Simulation summary

| Crystal | Space group | System | Method | Result | experiment |
|---|---|---|---|---|---|
| tetragonal Hg3S2Se | P-4m2, #115 | P-4m2 ordering, 22% unlike pairs | PET-OMat-S (machine-learned potential) | average volume per atom 28.2 A^3/atom | - |
| trigonal SSe6Sn4Te | P3m1, #156 | - | r²SCAN+D3(BJ) | N(E) within ~0.4 eV of EF 0.133 states/eV per atom; Voigt–Reuss–Hill shear modulus 17.70 GPa; isotropic Young's modulus in the Voigt–Reuss–Hill (VRH) scheme 44.78 GPa; second-order elastic constant C11 100.6 GPa; second-order elastic constant C12 33.14 GPa; second-order elastic constant C13 12.82 GPa | - |
| monoclinic C16H6Cl2N4 | P21/c, #14 | at 6 gigapascals | rVV10 | calculated smallest direct gap 1.335 eV | - |
| C10H10O4S2 | P-1 | at 8 GPa | SevenNet-l3i5+D3(BJ) (machine-learned potential) | average volume per atom 7.5 A^3/atom | C10H10O4S2 (P-1) at ambient pressure: volume 10.29 Å³/atom (296 K, diffraction) |
| tetragonal HfO6Pb2Ti | P4/mmm, #123 | - | r2SCAN | average volume per atom 13.1 A^3/atom | - |
| Ti3MoAlCo | Amm2 | - | r2SCAN | net spin moment 0.10 μ_B/atom | - |
| Cs2UO4 | I4/mmm | +1.5% biaxial strain in the (001) plane | PET-OMat-S+D3(BJ) (machine-learned potential) | average volume per atom 21.0 A^3/atom | - |
| monoclinic Mo3S3SeTe2 | Cm, #8 | - | sX-LDA | calculated smallest direct gap 1.057 eV | - |
| trigonal CeLi2N2 | P-3m1, #164 | - | HSE06 | calculated smallest direct gap 2.815 eV | - |
| orthorhombic CaCd3O4 | Cmmm, #65 | - | PBEsol | average volume per atom 13.1 A^3/atom | - |
| tetragonal As2Co5Y2 | P4/mmm, #123 | - | PBEsol | second-order elastic constant C13 106.6 GPa; second-order elastic constant C33 204.6 GPa; second-order elastic constant C44 73.84 GPa; max. atomic spin moment ms 0.620 μ_B; magnetocrystalline anisotropy energy (MAE, easy axis positive) -0.036 meV per atom; magneto-crystalline anisotropy energy (MAE) per volume (positive values favour an easy axis) -0.398 MJ/m³ | - |
| monoclinic C10H4Cl2N4S4 | P21/c, #14 | - | LDA | hole effective mass (harmonic mean over directions) 0.941 m0 | - |